Calculated properties

According to HSE06, rhombohedral Li₇N₂I (#160) has a calculated lowest direct bandgap of 2.93 eV, a bandgap calculated with spin–orbit coupling (SOC) of 2.87 eV and a calculated direct gap Eg,dir with spin-orbit coupling included of 2.91 eV.
At the HSE06 level, (H3O)2SO4·6H2O (Cc) shows a calculated lowest direct bandgap of 7.20 eV and a bandgap calculated with spin–orbit coupling (SOC) of 7.15 eV.
According to HSE06, LiCe4OS6 (P63mc) has a calculated lowest direct bandgap of 0.10 eV.
At the GW (G0W0@HSE06) level, Heusler Ru₂TiSn (#225) shows a calculated lowest direct bandgap of 0.58 eV, a quasi-particle pole strength at the valence band top of 0.76, a quasiparticle weight at the conduction band minimum of 0.73, a bandgap calculated with spin–orbit coupling (SOC) of 0.42 eV and a calculated direct gap Eg,dir with spin-orbit coupling included of 0.57 eV.
At the HSE06 level, monoclinic Sr₂CdO₂Cl₂ (#12) shows a calculated lowest direct bandgap of 5.04 eV and a bandgap calculated with spin–orbit coupling (SOC) of 4.74 eV.
At the HSE06 level, CeNbO4 (I41/a) shows a calculated lowest direct bandgap of 3.36 eV. Experiment gives CeNbO4 (C2/c) an optical gap of 3.25 eV (from a fit with excitons, not a Tauc plot, at room temperature, by diffuse reflectance, on a powder).
According to HSE06, hexagonal LuTa₇O₁₉ (#188) has a calculated lowest direct bandgap of 4.87 eV, a bandgap calculated with spin–orbit coupling (SOC) of 4.67 eV and a calculated direct gap Eg,dir with spin-orbit coupling included of 4.77 eV.
At the r2SCAN+rVV10 level, triclinic C₁₄H₁₆Cl₂N₂O₆ (#2) shows a calculated lowest direct bandgap of 1.65 eV.
At the HSE06 level, Cs3CuCl5 (Ibam) shows a calculated lowest direct bandgap of 2.33 eV.
At the r2SCAN+rVV10 level, Cs2PbS2 (P21/c) shows a calculated lowest direct bandgap of 2.01 eV and a bandgap calculated with spin–orbit coupling (SOC) of 1.83 eV.
According to HSE06, triclinic C₁₂H₁₂Cl₂N₂O₃ (#2) has a calculated lowest direct bandgap of 3.08 eV and a bandgap calculated with spin–orbit coupling (SOC) of 3.08 eV.
According to r2SCAN+rVV10, BaBeCl4 (P21/m) has a calculated lowest direct bandgap of 6.51 eV.
According to HSE06, LiTi2(PO4)3 (R-3c) has a calculated lowest direct bandgap of 4.32 eV and a bandgap calculated with spin–orbit coupling (SOC) of 4.31 eV.
At the HSE06 level, CsBrF2 (R-3m) shows a calculated lowest direct bandgap of 5.01 eV, a bandgap calculated with spin–orbit coupling (SOC) of 4.77 eV and a calculated direct gap Eg,dir with spin-orbit coupling included of 4.86 eV.
According to r2SCAN+rVV10, rhombohedral NaAg₂YBr₆ (#146) has a calculated lowest direct bandgap of 2.82 eV.
According to r2SCAN, Tl2CdNp3O12 (C2/m) has a calculated lowest direct bandgap of 0.66 eV and a bandgap calculated with spin–orbit coupling (SOC) of 0.44 eV.
According to r2SCAN+U+rVV10, rhombohedral Na₂SrMnBr₆ (#146) has a calculated lowest direct bandgap of 4.44 eV.
At the HSE06 level, monoclinic HfPoSe₄ (#10) shows a calculated lowest direct bandgap of 1.72 eV, a bandgap calculated with spin–orbit coupling (SOC) of 0.98 eV and a calculated direct gap Eg,dir with spin-orbit coupling included of 0.98 eV.
According to HSE06, monoclinic SmYNBr₃ (#12) (remark: 4f levels left out) has a calculated lowest direct bandgap of 3.33 eV.
At the HSE06 level, tetragonal uranous silicate (#141) shows a calculated lowest direct bandgap of 3.20 eV.
At the GW (G0W0@r2SCAN) level, monoclinic Sr₅CaS₆ (#12) shows a calculated lowest direct bandgap of 4.85 eV, a quasi-particle pole strength at the valence band top of 0.78, a quasiparticle weight at the conduction band minimum of 0.83, a bandgap calculated with spin–orbit coupling (SOC) of 4.35 eV and a calculated direct gap Eg,dir with spin-orbit coupling included of 4.84 eV.
According to r2SCAN+rVV10, monoclinic Cs₃BiSc₂Te₆ (#12) has a calculated lowest direct bandgap of 2.06 eV and a bandgap calculated with spin–orbit coupling (SOC) of 1.43 eV.
At the HSE06 level, triclinic Fe₂OsCl₈ (#1) shows a calculated lowest direct bandgap of 1.25 eV.
According to HSE06, monoclinic AgC₁₂N₂H₈Cl (#5) has a calculated lowest direct bandgap of 2.64 eV and a bandgap calculated with spin–orbit coupling (SOC) of 2.57 eV.